{"formula": "orthorhombic CsBaBr3", "sg": "Pnma, orthorhombic", "xc": "GGA-PBE", "E_f [eV per atom]": -2.13}
{"formula": "Mg3HgS2Se2", "sg": "Pmm2", "xc": "GGA-PBE", "E_f [eV per atom]": -1.03}
{"formula": "rhombohedral ordered YAl0.5Ga0.5O3", "sg": "R3, rhombohedral", "xc": "GGA-PBE", "E_f [eV per atom]": -2.85}
{"formula": "MgPt4Sn", "sg": "F-43m", "xc": "optB88-vdW", "remark": "doubtful: it includes the strain energy of another functional's geometry", "E_f [eV per atom]": -0.37}
{"formula": "rhombohedral RuNi", "sg": "R-3m, rhombohedral", "xc": "PET-OMat-S (machine-learned potential)", "E_f [eV per atom]": 0.17}
{"formula": "orthorhombic ScBa2Cu3O7", "sg": "Pmmm, orthorhombic", "xc": "r²SCAN", "E_f [eV per atom]": -1.99}
{"formula": "cubic Na2Cd3Te4", "sg": "P-43m, cubic", "xc": "GGA-PBEsol", "E_f [eV per atom]": -0.49}
{"formula": "tetragonal YTaO4", "sg": "I41md, tetragonal", "xc": "SevenNet-0 (machine-learned potential)", "E_f [eV per atom]": -3.21, "experiment": "YTaO4 (M' monoclinic, P2/c): formation enthalpy = -2067 kJ/mol (powder, 298 K, oxide melt solution calorimetry with literature oxide enthalpies)"}
{"formula": "rhombohedral HgGaTe2", "sg": "R-3m, rhombohedral", "xc": "revPBE+D3", "remark": "doubtful: it includes the strain energy of another functional's geometry", "E_f [eV per atom]": -0.19}
{"formula": "Eu3Sb5O12", "sg": "I-43m", "xc": "MACE-MPA-0 (machine-learned potential)", "E_f [eV per atom]": -2.10}
{"formula": "cubic Sr2MnReO6", "sg": "Fm-3m, cubic", "xc": "rSCAN", "remark": "doubtful: it includes the strain energy of another functional's geometry", "E_f [eV per atom]": -2.50}
{"formula": "orthorhombic LiAgGeO3", "sg": "Pmm2, orthorhombic", "xc": "LDA", "remark": "doubtful: it includes the strain energy of another functional's geometry", "E_f [eV per atom]": -1.49}
{"formula": "tetragonal ordered PbS0.5Se0.5", "sg": "P4/nmm, tetragonal", "xc": "TPSS", "remark": "doubtful: it includes the strain energy of another functional's geometry", "E_f [eV per atom]": -0.58}
{"formula": "orthorhombic ordered Cs0.5K0.5CaSb", "sg": "Pmmm, orthorhombic", "xc": "GGA-PBEsol", "E_f [eV per atom]": -0.56}
{"formula": "orthorhombic ordered Ga0.8Al0.2As", "sg": "Imm2, orthorhombic", "xc": "GGA-PBEsol", "E_f [eV per atom]": -0.33}
{"formula": "defect chalcopyrite ZnGa2Se4", "sg": "I-4", "xc": "GGA-PBE", "E_f [eV per atom]": -0.65}
{"formula": "HgGaSSe", "sg": "P3m1", "xc": "PBE+D3", "remark": "doubtful: it includes the strain energy of another functional's geometry", "E_f [eV per atom]": -0.21}
{"formula": "cubic AgTe", "sg": "Fm-3m, cubic", "xc": "MACE-MPA-0 (machine-learned potential)", "E_f [eV per atom]": -0.03}
{"formula": "trigonal Mg3CdZn2Se6", "sg": "P3m1, trigonal", "xc": "GGA-PBEsol", "E_f [eV per atom]": -0.90}
{"formula": "monoclinic TiPt2PdSi4", "sg": "Pm, monoclinic", "xc": "GGA-PBEsol", "remark": "doubtful: it includes the strain energy of another functional's geometry", "E_f [eV per atom]": -0.62}
{"formula": "Ag3Ga5", "sg": "Amm2", "xc": "GGA-PBEsol", "E_f [eV per atom]": -0.03}
{"formula": "tetragonal NbRhCo2", "sg": "P4/mmm, tetragonal", "xc": "r²SCAN", "remark": "doubtful: it includes the strain energy of another functional's geometry", "E_f [eV per atom]": -0.17}
{"formula": "rhombohedral MgSnS3", "sg": "R3m, rhombohedral", "xc": "vdW-DF-C09", "E_f [eV per atom]": -0.87}
{"formula": "hexagonal ordered Ta0.5Nb0.5WS2Se2", "sg": "P-6m2, hexagonal", "xc": "PBE+D3(BJ)", "E_f [eV per atom]": -0.87}
{"formula": "trigonal Zn6SSe3Te2", "sg": "P3m1, trigonal", "xc": "PET-OMat-S+D3(BJ) (machine-learned potential)", "E_f [eV per atom]": -0.56}
{"formula": "orthorhombic SrCl2", "sg": "Pnnm, orthorhombic", "xc": "rSCAN", "remark": "doubtful: it includes the strain energy of another functional's geometry", "E_f [eV per atom]": -2.77, "experiment": "SrCl2 (cubic, Fm-3m): formation enthalpy = -828.9 kJ/mol (298 K)"}
{"formula": "orthorhombic GePb3C4", "sg": "Pmm2, orthorhombic", "xc": "LDA", "remark": "doubtful: it includes the strain energy of another functional's geometry", "E_f [eV per atom]": 0.96}
{"formula": "NbMo", "sg": "Cmmm", "xc": "MACE-MPA-0 (machine-learned potential)", "E_f [eV per atom]": -0.08}
{"formula": "orthorhombic HfTaTi2Si4", "sg": "Pmmm, orthorhombic", "xc": "GGA-PBE", "remark": "doubtful: it includes the strain energy of another functional's geometry", "E_f [eV per atom]": -0.43}
{"formula": "rhombohedral Pb3Si7", "sg": "R3m, rhombohedral", "xc": "revTPSS", "remark": "doubtful: it includes the strain energy of another functional's geometry", "E_f [eV per atom]": 0.45}
{"formula": "monoclinic CsO3Cl", "sg": "P21/m, monoclinic", "xc": "GGA-PBEsol", "E_f [eV per atom]": -0.86, "experiment": "CsO3Cl (R3m): formation enthalpy = -412 kJ/mol (298.15 K)"}
{"formula": "hexagonal ordered Sn0.5Si0.5O2", "sg": "P63mc, hexagonal", "xc": "GGA-PBEsol", "remark": "doubtful: it includes the strain energy of another functional's geometry", "E_f [eV per atom]": -1.98}